Calculated properties

At the rVV10 level, C2H3AgClN in P21/m (at 1.5 GPa) (remark: without LO-TO splitting) shows a highest Γ-point phonon frequency of 3029 cm⁻¹.
According to DFT-PBEsol, AuAgBa2O4 in C2/m, no. 12 (remark: without LO-TO splitting) has a highest Γ-point phonon frequency of 578 cm⁻¹.
According to GFN1-xTB (tight binding), rocksalt indium phosphide in Fm-3m, no. 225 (+1% biaxial strain in the (110) plane, other dimensions held) (remark: without LO-TO splitting) has a highest Γ-point phonon frequency of 230 cm⁻¹. Experiment gives InP (F-43m) a highest zone-centre phonon of 304 cm⁻¹ (at room temperature, by Raman scattering, on a single crystal).
At the DFT-r2SCAN level, Zn2SeS in R3m, no. 160 (remark: doubtful: the cell may not be fully relaxed; without LO-TO splitting) shows a highest Γ-point phonon frequency of 254 cm⁻¹.
According to DFT-PBEsol, ZnZrGe2 in P4/nmm, no. 129 (remark: without LO-TO splitting) has a highest Γ-point phonon frequency of 239 cm⁻¹.
According to DFT-PBEsol, MoTa5 in Cmmm, no. 65 (remark: without LO-TO splitting) has a highest Γ-point phonon frequency of 203 cm⁻¹.
According to PET-MAD-S 1.6 (machine-learned potential), HgAg2SiSe4 in I-42m, no. 121 (+4.5% shear strain between [110] and [001]) (remark: without LO-TO splitting) has a highest Γ-point phonon frequency of 398 cm⁻¹.
According to DFT-r2SCAN, AuCa2As in Fm-3m, no. 225 (remark: without LO-TO splitting) has a highest Γ-point phonon frequency of 193 cm⁻¹.
According to DFT-r2SCAN, La2PSb in P4/mmm, no. 123 (on the lattice of La2AsSb) (remark: without LO-TO splitting) has a highest Γ-point phonon frequency of 152 cm⁻¹.
At the DFT-HSE06 level, Cd3Ga2 in P-3m1 (on the lattice of Ag3Ga2) (remark: without LO-TO splitting) shows a highest Γ-point phonon frequency of 229 cm⁻¹.
According to DFT-r2SCAN, AlBNP in Pmm2, no. 25 (remark: without LO-TO splitting) has a highest Γ-point phonon frequency of 799 cm⁻¹.
According to DFT-PBEsol, Ga4Se3S2 in C2/m (remark: without LO-TO splitting) has a highest Γ-point phonon frequency of 272 cm⁻¹.
At the DFT-HSE06 level, Sn2ZnY in P4/nmm, no. 129 (+1% biaxial strain in the (001) plane) (remark: without LO-TO splitting) shows a highest Γ-point phonon frequency of 177 cm⁻¹.
At the DFT-r2SCAN level, Sc2CO in R-3m, no. 166 (remark: without LO-TO splitting) shows a highest Γ-point phonon frequency of 650 cm⁻¹.
According to GFN1-xTB (tight binding), Ga5P2As2Sb in R3m, no. 160 (at 6 GPa) (remark: without LO-TO splitting) has a highest Γ-point phonon frequency of 377 cm⁻¹.
According to rVV10, CrCu2S4 in P-42m, no. 111 (-1% biaxial strain in the (001) plane) (remark: without LO-TO splitting) has a highest Γ-point phonon frequency of 456 cm⁻¹.
At the DFT-PBEsol level, Ge5Si2C in Cmm2, no. 35 (at 12 GPa) (remark: without LO-TO splitting) shows a highest Γ-point phonon frequency of 681 cm⁻¹.
According to DFT-r2SCAN, AgCu3Cs4 in Pmm2, no. 25 (+2% biaxial strain in the (001) plane, other dimensions held) (remark: without LO-TO splitting) has a highest Γ-point phonon frequency of 202 cm⁻¹.
At the DFT-PBEsol level, InCdPS in R3m, no. 160 (remark: without LO-TO splitting) shows a highest Γ-point phonon frequency of 315 cm⁻¹.
At the r2SCAN+D3(BJ) level, MoHfS3Te in P3m1, no. 156 (at 3 GPa) (remark: without LO-TO splitting) shows a highest Γ-point phonon frequency of 447 cm⁻¹.
According to DFT-PBEsol, WPt5 in P-62m (at 6 GPa) (remark: without LO-TO splitting) has a highest Γ-point phonon frequency of 198 cm⁻¹.
At the DFT (LDA) level, GaPtPdTi in F-43m, no. 216 (remark: without LO-TO splitting) shows a highest Γ-point phonon frequency of 205 cm⁻¹.
According to DFT-r2SCAN, Cd4Se3Te in Cm (remark: without LO-TO splitting) has a highest Γ-point phonon frequency of 177 cm⁻¹.
According to PET-OMat-S (machine-learned potential), Sc2Ni2Ge in Immm (remark: without LO-TO splitting) has a highest Γ-point phonon frequency of 266 cm⁻¹.
At the PET-OMAD-S (machine-learned potential) level, Sn2ZrO6 in P-31m, no. 162 (on the lattice of ZrGe2O6) (remark: without LO-TO splitting) shows a highest Γ-point phonon frequency of 880 cm⁻¹.
At the PET-MAD-S 1.6 (machine-learned potential) level, Sr4SbBiO in I4mm (remark: without LO-TO splitting) shows a highest Γ-point phonon frequency of 289 cm⁻¹.
At the DFT-r2SCAN level, NiNb2 in I4/mcm, no. 140 (remark: without LO-TO splitting) shows a highest Γ-point phonon frequency of 317 cm⁻¹.
According to WC, Zr2MoAu in P4/mmm (remark: without LO-TO splitting) has a highest Γ-point phonon frequency of 231 cm⁻¹.
At the DFT-r2SCAN level, 27R-silicon carbide (+0.8% biaxial strain in the (0001) plane) (remark: without LO-TO splitting) shows a highest Γ-point phonon frequency of 955 cm⁻¹. In the lab, unstrained SiC (3C (zinc blende), F-43m) shows a highest zone-centre phonon of 797.5 cm⁻¹ (292 K, FTIR reflectance).
According to PET-MAD-S 1.6 (machine-learned potential), AgNaF2 in P63/mmc, no. 194 (remark: without LO-TO splitting) has a highest Γ-point phonon frequency of 382 cm⁻¹.
According to SevenNet-0 (machine-learned potential), HfZnN2 in P3m1, no. 156 (remark: without LO-TO splitting) has a highest Γ-point phonon frequency of 627 cm⁻¹.
At the DFT-PBEsol level, Ti2N in P-3m1 (on the lattice of Hf2N) (remark: without LO-TO splitting) shows a highest Γ-point phonon frequency of 480 cm⁻¹.